{"formula": "PtCoO2", "sg": "R-3m", "xc": "DFT (LDA)", "computed E_gap [eV]": 0.00, "measured": "band gap = 0 eV (delafossite 3R, metallic, no gap)"}
{"formula": "CaZrO3", "sg": "P4mm", "case": "on the lattice of PbZrO3", "xc": "HSE06@PBE", "computed direct gap E_g,dir [eV]": 5.466}
{"formula": "Zr3Ge3N8", "sg": "R3", "xc": "HSE06@PBE", "computed direct gap E_g,dir [eV]": 2.320}
{"formula": "GaB7N8", "sg": "No. 44", "xc": "r2SCAN+D4", "atomic volume [Å³/atom]": 9.8}